{"compound": "tetragonal MnTl₂Cl₂Br₄", "space_group": "I4/mmm, tetragonal", "system": "neutral chlorine-on-manganese antisite (Cl_Mn), 36 atoms/cell", "method": "PBEsol+SOC", "net spin moment of the cell [μB]": 9.997, "largest spin moment on one atom [μB]": 2.995, "largest orbital moment on one atom, in size [μB]": 0.062}
{"compound": "trigonal Al₂InPSb₂", "space_group": "P3m1, trigonal", "system": "(112̄0) surface, 10.7 Å thick film", "method": "r2SCAN+SOC", "ionization energy [eV]": 5.0}
{"compound": "rhombohedral MnCa₂I₆", "space_group": "R3̄, rhombohedral", "system": "two-dimensional crystal, thickness 1 layer", "method": "r2SCAN+rVV10", "mean distance to the nearest neighbour [Å]": 2.976, "height between the outermost atoms [Å]": 3.462, "lattice constant a [Å]": 7.551}
{"compound": "monoclinic NiPdGe₂", "space_group": "P2₁/m, monoclinic", "method": "DFT (PBEsol)", "lowest optical phonon at the zone centre (negative if imaginary) [cm⁻¹]": 94.69}
{"compound": "orthorhombic In₂BPAs₂", "space_group": "Imm2, orthorhombic", "system": "(100) surface, 7.6 Å thick film", "method": "HSE06 hybrid DFT", "remark": "doubtful: it includes the strain energy of another functional's geometry", "surface energy [J/m2]": 0.3}
{"compound": "triclinic SnSiTe₃", "space_group": "P1̄, triclinic", "system": "tin-site antimony (Sb_Sn), substitution level 1/6", "method": "vdW-DF-cx", "remark": "doubtful: it includes the strain energy of another functional's geometry", "substitution energy [eV]": 0.6}
{"compound": "CsTlCu2Cl4", "space_group": "I222", "method": "DFT (PBEsol)", "volume [Å³/atom]": 30}
{"compound": "C15 Co₂Nb", "space_group": "Fd3̄m, cubic", "system": "niobium-site bismuth (Bi_Nb), substitution level 1/8", "method": "MACE-MPA-0 (machine-learned potential)", "substitution energy [eV]": 1.5}
{"compound": "monoclinic Sn₂CuAu₂Ni₃", "space_group": "Pm, monoclinic", "system": "neutral missing gold atom (v_Au) (next to 2 Au, 6 Ni and 4 Sn), 32 atoms/cell", "method": "TM", "density of states within about 0.4 eV of the Fermi level [states/eV per atom]": 0.581}
{"compound": "tetragonal SnHfSc", "space_group": "P4/nmm, tetragonal", "method": "r2SCAN meta-GGA", "density of states within about 0.2 eV of the Fermi level [states/eV per atom]": 0.571}
{"compound": "trigonal Al₆Cu₃Ag", "space_group": "P3m1, trigonal", "system": "aluminum-site lead (Pb_Al) (site 2 of 6), substitution level 1/18", "method": "DFT-LDA", "remark": "doubtful: it includes the strain energy of another functional's geometry", "substitution energy [eV]": 1.2}
{"compound": "triclinic AgZn₈Se₉", "space_group": "P1, triclinic", "system": "short dopant–dopant distance", "method": "r2SCAN meta-GGA", "shortest distance between the two Ag atoms [Å]": 3.952}
{"compound": "La5Co2Ge", "space_group": "Fmmm", "method": "BEEF-vdW", "density of states within about 0.4 eV of the Fermi level [states/eV per atom]": 0.994}
{"compound": "tetragonal In₂Ti₄Hf₂C", "space_group": "I4/mmm, tetragonal", "system": "(101) surface, 9.8 Å thick film", "method": "r2SCAN meta-GGA", "mean distance to the nearest neighbour [Å]": 2.318, "distance between the film's outermost nuclei [Å]": 7.943, "shortest distance between two atoms [Å]": 2.074}
{"compound": "InZnMg", "system": "(112̄0)-oriented slab, thickness ~9 Å, Sn replacing the outermost In atoms", "method": "HSE12+SOC", "calculated band gap [eV]": 0.0}
{"compound": "monoclinic BiTeO₄", "space_group": "Cc, monoclinic", "system": "neutral bismuth-on-tellurium antisite (Bi_Te) (6-fold site), 24-site supercell, all Δμ = 0 relative to the elemental phases", "method": "HSE06 hybrid DFT", "remark": "doubtful: it includes the strain energy of another functional's geometry", "formation energy [eV]": 3.1}
{"compound": "monoclinic tantalum diarsenide (TaAs₂)", "space_group": "C2/m, monoclinic", "system": "neutral tantalum-on-arsenic antisite (Ta_As) (5-fold site), 36-atom supercell, As-rich conditions", "method": "HSE06 hybrid DFT", "remark": "doubtful: it includes the strain energy of another functional's geometry", "formation energy [eV]": 5.2}
{"compound": "rhombohedral In₅NAs₃Sb", "space_group": "R3m, rhombohedral", "system": "antimony-site silicon (Si_Sb), substitution level 1/4", "method": "HSE06 hybrid DFT", "remark": "doubtful", "density of states within about 0.4 eV of the Fermi level [states/eV per atom]": 0.092}
{"compound": "tetragonal Rh₂LaSi₂N", "space_group": "I4/mmm, tetragonal", "system": "(100) surface, 4.0 Å thick film", "method": "WC", "remark": "doubtful: it includes the strain energy of another functional's geometry", "surface energy [J/m2]": 1.8}
{"compound": "orthorhombic Ni₄Co₅Mn", "space_group": "Pmmm, orthorhombic", "method": "SevenNet-0 (machine-learned potential)", "elastic Debye temperature [K]": 378.0}
{"compound": "monoclinic InCd₂CuSe₄", "space_group": "Cm, monoclinic", "system": "(010) surface, 8.4 Å thick film", "method": "HSE06 hybrid DFT", "calculated band gap [eV]": 1.7, "observed": "bulk InCd2CuSe4 (alloy, F-43m): band gap 1.05 eV"}
{"compound": "TcF2Cl2", "space_group": "Cmmm", "system": "neutral Cl vacancy, 30-atom cell", "method": "HISS", "density of states within about 0.4 eV of the Fermi level [states/eV per atom]": 0.348}
{"compound": "rhombohedral AlRu₄Ta₂Ti", "space_group": "R3̄m, rhombohedral", "system": "(112̄0) surface, 10.9 Å thick film", "method": "r2SCAN meta-GGA", "surface energy [J/m2]": 2.6}
{"compound": "tetragonal In₂Ir₃V", "space_group": "P4/mmm, tetragonal", "system": "(101) surface, 11.2 Å thick film", "method": "vdW-DF-cx", "work function [eV]": 4.1}